GGA-PBEsol gives the silver lead arsenide AgPbAs in P4<sub>2</sub>/mmc, No. 131 a cell volume per atom of 27.3 Å³ per atom.
HSE predicts that the gallium chromium oxide GaCrO<sub>3</sub> in R3c, No. 161 has a largest atomic spin magnetic moment of 2.934 μB.
GFN1-xTB (tight binding) gives Bi5SbTe6 in P3m1 (+1.5% biaxial strain in the (0001) plane, other dimensions held) a strain energy E<sub>s</sub> of 5.565 meV atom⁻¹ and an avg. in-plane stress (+ = tension) of 1.851 GPa.
Measurements on Mg3P2 (Ia-3) find a density of 2.06 g/cm³ (anti-Mn2O3 type, 298 K) and a = 12.03 Å (cubic, anti-Mn2O3 type). r²SCAN predicts that Mg3P2 in Ia-3 has a density of 2.068 g/cc, an avg. NN distance r<sub>NN</sub> of 2.536 Å, a lattice constant a of 12.01 Å and an average distance from the Mg site to its 4 nearest neighbors of 2.582 Å.
In the lab, PdSe2 (Pbca) shows a volume of 21.20 Å³/atom (diffraction). PET-OMAD-S (machine-learned potential) gives pyrite-type PdSe<sub>2</sub> a cell volume per atom of 19.4 Å³ per atom.
GGA-PBEsol gives intermetallic CoAg<sub>2</sub>Cu in P2/m, No. 10 a near-Fermi-level density of states (DOS, window half-width ≈ 0.2 eV) of 0.862 states/eV per atom, an average electron speed at the Fermi level of 3.117 10⁵ m/s, a spin polarization P close to the Fermi level of -66.44 % and a largest atomic spin magnetic moment of 1.582 μB.
SevenNet-l3i5 (machine-learned potential) predicts that SbB<sub>3</sub>N<sub>2</sub>P<sub>2</sub> in Pm, No. 6 (at 20 GPa) has a cell volume per atom of 10.2 Å³ per atom.
vdW-DF predicts that the rubidium yttrium cadmium nitride RbYCdN<sub>2</sub> in P222, No. 16 ((100) biaxial strain, ε = +2.4%) has a calculated direct gap E<sub>g</sub>,dir of 0.329 eV.